r2SCAN predicts that CsCu2Cl3 [Cmcm, #63] (+1.5% biaxial strain parallel to (001)) has a cell length a of 9.958 angstrom, a lattice constant b of 12.40 angstrom, a lattice constant c of 5.199 angstrom, a ρ of 3.792 g/cc, a nearest-neighbor distance averaged over all atoms of 2.514 angstrom and a shortest bond length from Cs to its first coordination sphere of 3.522 angstrom. Experimentally, CsCu2Cl3 (Cmcm) has a = 9.49, b = 11.88, c = 5.61 Å (diffraction, on the paper's own axes).
PBE gives TiTaC2 [P2/m] a cell length a of 5.394 angstrom, a lattice constant b of 3.122 angstrom, a lattice constant c of 7.637 angstrom, a ρ of 9.796 g/cc, a nearest-neighbor distance averaged over all atoms of 2.180 angstrom and a lattice angle β of the conventional cell of 90.03 °.
PBE+D3(BJ) predicts that ZrPtSe4 [P2/m, #10] (+1.5% axial strain in the [100] direction) has a cell length a of 5.978 angstrom, a lattice constant b of 3.748 angstrom, a lattice constant c of 6.014 angstrom, a ρ of 7.432 g/cc, a nearest-neighbor distance averaged over all atoms of 2.584 angstrom and a shortest bond length from Zr to its first coordination sphere of 2.668 angstrom.
PBE gives La3Ni3Zn [Cmcm, #63] a cell length a of 4.272 angstrom, a lattice constant b of 10.26 angstrom and a lattice constant c of 13.59 angstrom.
PBEsol predicts that Zr4SiC [Imma, #74] (+0.8% biaxial strain parallel to (001)) has a cell length a of 6.816 angstrom, a lattice constant b of 7.076 angstrom, a lattice constant c of 9.783 angstrom, a ρ of 5.702 g/cc, a nearest-neighbor distance averaged over all atoms of 2.344 angstrom and a shortest bond length from Si to its first coordination sphere of 2.554 angstrom.
PBEsol predicts that PdNi3Ge4 [Pm, #6] has a cell length a of 5.422 angstrom, a lattice constant b of 3.466 angstrom, a lattice constant c of 5.872 angstrom, a ρ of 8.622 g/cc, a nearest-neighbor distance averaged over all atoms of 2.362 angstrom and a lattice angle β of the conventional cell of 90.23 °.
PBEsol gives HfZr2WC4 [Cm, #8] (+1% axial strain in the [001] direction) a cell length a of 10.68 angstrom, a lattice constant b of 3.212 angstrom, a lattice constant c of 5.629 angstrom, a ρ of 10.36 g/cc, a nearest-neighbor distance averaged over all atoms of 2.243 angstrom and a shortest bond length from C to its first coordination sphere of 2.213 angstrom.
PBE gives ZrNbCN [P4mm, #99] (+1.5% biaxial strain parallel to (001)) a cell length a of 3.268 angstrom, a lattice constant c of 18.09 angstrom, a ρ of 7.225 g/cc, a nearest-neighbor distance averaged over all atoms of 2.241 angstrom, a shortest bond length from N to its first coordination sphere of 2.224 angstrom and a maximum first-shell bond length around nitrogen of 2.319 angstrom.
PBEsol gives SiIn [I-4m2, #119] a cell length a of 5.309 angstrom, a lattice constant c of 2.909 angstrom, a ρ of 5.787 g/cc, a nearest-neighbor distance averaged over all atoms of 2.753 angstrom and a minimum nearest-neighbour distance for In of 2.753 angstrom.
PBE gives Pb2ZrTiO6 [P4mm] (-1% uniaxial strain along [001]) a cell length a of 5.686 angstrom, a lattice constant c of 4.389 angstrom, a ρ of 7.601 g/cc, a nearest-neighbor distance averaged over all atoms of 2.050 angstrom, a shortest bond length from Pb to its first coordination sphere of 2.539 angstrom and a maximum first-shell bond length around lead of 2.539 angstrom.
PBE predicts that Mo4Te3 [R-3m, #166] (+1.6% biaxial strain parallel to (0001)) has a cell length a of 3.360 angstrom, a lattice constant c of 44.20 angstrom, a ρ of 8.836 g/cc, a nearest-neighbor distance averaged over all atoms of 2.673 angstrom, a shortest bond length from Te to its first coordination sphere of 2.717 angstrom and a maximum first-shell bond length around tellurium of 3.360 angstrom.
LDA predicts that Ga3AsSb2 [I-4m2] (+3% biaxial strain in the (001) plane) has a cell length a of 4.313 angstrom, a lattice constant c of 17.14 angstrom, a ρ of 5.496 g/cc, a nearest-neighbor distance averaged over all atoms of 2.571 angstrom, a shortest bond length from As to its first coordination sphere of 2.520 angstrom and a maximum first-shell bond length around arsenic of 2.520 angstrom.